Computed values

Ga2SbAsSe3Te3, 2D sheet; HSE06@PBE (remark: doubtful); electron affinity χ 4.90 eV
cubic tungsten trioxide, biaxial ε∥ = -1%, (001) plane; PBEsol; ρ 7.141 g/cm^3; mean nearest-neighbour distance 1.887 Å; shortest W nearest-neighbour distance 1.882 Å; maximum distance from W to its first-shell neighbors 1.903 Å; strain along the (001) plane normal 0.146 % [experiment: unstrained WO3 (P21/c): density 7.16 g/cm³ (crystalline, approximate)]
orthorhombic W3GeSi5 (Fmm2), biaxial ε∥ = +4.5%, (001) plane; PET-MAD-S 1.6 (machine-learned potential); strain energy 66.96 meV/atom; average in-plane stress (σxx + σyy)/2 (tensile > 0) 16.30 GPa
wurtzite aluminum nitride (P6_3mc), biaxial ε∥ = +3.6%, (0001) plane; PBE+D4; cell volume per atom 10.9 Å³/atom [experiment: unstrained AlN (P63mc): volume 10.43 Å³/atom (diffraction)]
face-centered cubic gold; PBE; mean density of states in a window of roughly ±0.2 eV centred on EF 0.292 states/eV per atom; avg. Fermi velocity vF 13.30 10⁵ m/s; G_VRH 19.64 GPa; aggregate Young's modulus Y (VRH) 56.28 GPa; elastic modulus C11 154.2 GPa; elastic modulus C12 131.3 GPa [experiment: shear modulus 27.5 GPa, Young's modulus 80 GPa (fcc, 293 K), C11 186 GPa (single crystal, 298 K, adiabatic), C12 157 GPa (fcc, single crystal, 298 K)]
AgGaSeTe (P4mm), on the lattice of InGaSeTe; r2SCAN (remark: doubtful); mean density of states in a window of roughly ±0.2 eV centred on EF 0.482 states/eV per atom
rhombohedral Ti3Nb2N5 (R-3m), cell parameters taken from Hf3Nb2N5; PBEsol; mean density of states in a window of roughly ±0.2 eV centred on EF 0.468 states/eV per atom
BiLaO3 (R3c); PBE; formation enthalpy -2.29 eV per atom
cubic RbO4Cl (F-43m), biaxial ε∥ = +1.2%, (001) plane; mBJ (remark: doubtful); mh* (harmonic average over directions) 5.958 mₑ
monoclinic TiWCN (Cm); PET-MAD-S 1.6 (machine-learned potential); lowest ω_opt(Γ) (< 0 if imaginary) 82.80 cm⁻¹
orthorhombic Ag5CuSn2 (Pmm2), biaxial ε∥ = -3%, (010) plane; PBEsol; mean density of states in a window of roughly ±0.2 eV centred on EF 0.277 states/eV per atom
triclinic Sb4SeTe5 (P1), ε_biax = +1% in the (010) plane, all other strains zero; HSE06; computed minimum direct energy gap 0.428 eV
Sr2RuSnO6 (C2/m); PBE; mean density of states in a window of roughly ±0.2 eV centred on EF 0.501 states/eV per atom; spin polarisation near the Fermi level -99.88 %; maximum local spin moment 1.396 Bohr magnetons
tetragonal HfVO4 (P-4m2); AM05 (remark: doubtful: it includes the strain energy of another functional's geometry); formation enthalpy -2.81 eV per atom
monoclinic WMoS3Se (Cm); r2SCAN+rVV10; mh* (harmonic average over directions) 0.754 mₑ
ZrPtS2Se2, sheet, +1.5% uniaxial strain along a shortest lattice vector; r2SCAN; in-plane transverse strain -0.386 %
trigonal PdReTe4 (P-3m1), under 3 GPa; rev-vdW-DF2; a 3.906 Å; lattice constant c 10.92 Å; ρ 9.242 g/cm^3; mean nearest-neighbour distance 2.683 Å; shortest Te nearest-neighbour distance 2.669 Å; maximum distance from Te to its first-shell neighbors 2.697 Å
LaYO3 (P3m1); vdW-DF-cx; lowest ω_opt(Γ) (< 0 if imaginary) 123.0 cm⁻¹
hexagonal WReSe4 (P-6m2); PBEsol; mean density of states in a window of roughly ±0.2 eV centred on EF 0.568 states/eV per atom; spin polarisation near the Fermi level 5.67 %; maximum local spin moment 0.176 Bohr magnetons
hexagonal NbAl5 (P6_322), +1.6% uniaxial strain parallel to [0001]; r2SCAN; cell volume per atom 16.1 Å³/atom
monoclinic In5Sn (C2/m), biaxial ε∥ = -0.75%, (010) plane; PBEsol; computed energy gap 0.00 eV
CsCl-type PdZn; PET-MAD-S 1.6 (machine-learned potential); cell volume per atom 13.9 Å³/atom [experiment: PdZn (P4/mmm): volume 14.06 Å³/atom (diffraction)]
B2 iron monosilicide; MACE-MPA-0 (machine-learned potential); cell volume per atom 10.2 Å³/atom
tetragonal Mn2GaAl2Ge (P4mm); LDA; mean density of states in a window of roughly ±0.2 eV centred on EF 0.318 states/eV per atom; spin polarisation near the Fermi level 1.53 %; maximum local spin moment 1.912 Bohr magnetons
hexagonal Ni3Pd (P-6m2); PBEsol; ρ 10.04 g/cm^3; mean nearest-neighbour distance 2.463 Å; a 2.570 Å; lattice constant c 8.168 Å; average Ni-site bond length (12 nearest neighbors) 2.531 Å
TiSi3O8 (C2); PBE (remark: doubtful: it includes the strain energy of another functional's geometry); formation enthalpy -2.77 eV per atom
rhombohedral KLiNb2O6 (R3m), ε_biax = +1.6% in the (0001) plane, all other strains zero; PBE; average electron effective mass 1.75 mₑ
tetragonal TlGaBi2 (P4/mmm); PBEsol (remark: doubtful); avg. Fermi velocity vF 6.331 10⁵ m/s
monoclinic Cd4SSe2Te (C2/m); RPBE (remark: doubtful: it includes the strain energy of another functional's geometry); formation enthalpy -0.43 eV per atom
hexagonal EuGa2 (P6/mmm); PBEsol; ρ 7.459 g/cm^3; mean nearest-neighbour distance 2.747 Å; a 4.368 Å; lattice constant c 3.926 Å; average Eu-site bond length (12 nearest neighbors) 3.196 Å [experiment: a = 4.345, c = 4.52 Å (diffraction)]
rhombohedral lithium bismuthate (R-3c), under 2 GPa; SevenNet-0 (machine-learned potential); cell volume per atom 12.4 Å³/atom
tetragonal BiOBr (P4/nmm), -0.75% uniaxial strain along [100]; rev-vdW-DF2; strain energy 0.326 meV/atom; uniaxial stress (tension positive) -0.618 GPa